Computed values

When Mg3BN3 (magnesium boronitride) in No. 123 is calculated with PBEsol0, the computed largest spacing between adjacent energy levels near the Fermi level is 1.979 eV and the computed HOMO-LUMO gap is 1.979 eV. When BaLaNiBiO6 in Cm is calculated with HSE06, the computed largest spacing between adjacent energy levels near the Fermi level is 0.367 eV and the computed HOMO-LUMO gap is 0.367 eV. Measurements on MgGeN2 (Pna21) find a band gap of 4.28 eV (film, optical transmittance). We ran GW (G0W0 from r2SCAN) on the point defect Ag_Mg in orthorhombic magnesium germanium nitride in No. 33 (sublattice concentration 1/8) and found that its computed largest spacing between adjacent energy levels near the Fermi level is 2.030 eV and its computed HOMO-LUMO gap is 0.800 eV. When Zn6Rb12PTe11 in No. 1 is calculated with PBEsol, the computed largest spacing between adjacent energy levels near the Fermi level is 1.599 eV and the computed HOMO-LUMO gap is 0.287 eV. When Zr2N2O in No. 71 (+3% biaxial strain in the (100) plane, indexed on the ordered cell) is calculated with DD-RSH-CAM, the computed largest spacing between adjacent energy levels near the Fermi level is 3.533 eV and the computed HOMO-LUMO gap is 3.533 eV. Experimentally, NbLa3O7 (phase not stated) has a band gap of 3.9 eV (powder). We ran HSE06 on NbLa3O7 in No. 63 and found that its computed largest spacing between adjacent energy levels near the Fermi level is 4.347 eV and its computed HOMO-LUMO gap is 4.347 eV. We ran HSE06 on the point defect Va_Cu (q = 0) in Cu2RbBr3 in No. 63 (periodic cell with 24 atoms) and found that its computed largest spacing between adjacent energy levels near the Fermi level is 3.122 eV, its computed HOMO-LUMO gap is 0.147 eV, its net magnetic moment of the simulation cell (spin only) is 1 Bohr magnetons and its max. atomic spin moment ms is 0.186 Bohr magnetons. We ran r2SCAN+rVV10 on S substituting for O (site 1 of 2) in NaMn3O6 in C2/m (1 in 18) and found that its computed largest spacing between adjacent energy levels near the Fermi level is 1.325 eV and its computed HOMO-LUMO gap is 0.000 eV. When Cd2GeAs4 in Pnma is calculated with B1WC, the computed largest spacing between adjacent energy levels near the Fermi level is 0.813 eV and the computed HOMO-LUMO gap is 0.813 eV. When the point defect Br_O in GeO (germanous oxide) in No. 29 (sublattice concentration 1/16) is calculated with LC-ωPBE, the computed largest spacing between adjacent energy levels near the Fermi level is 5.550 eV, the computed HOMO-LUMO gap is 5.550 eV, the net magnetic moment of the simulation cell (spin only) is 1 Bohr magnetons and the max. atomic spin moment ms is 0.121 Bohr magnetons. We ran r2SCANh on Se substituting for S in Cd4STe3 in Amm2 (1 in 4) and found that its computed largest spacing between adjacent energy levels near the Fermi level is 1.187 eV and its computed HOMO-LUMO gap is 1.187 eV. When Al5In2P3Sb4 in No. 160 is calculated with HSE06, the computed largest spacing between adjacent energy levels near the Fermi level is 0.524 eV and the computed HOMO-LUMO gap is 0.524 eV.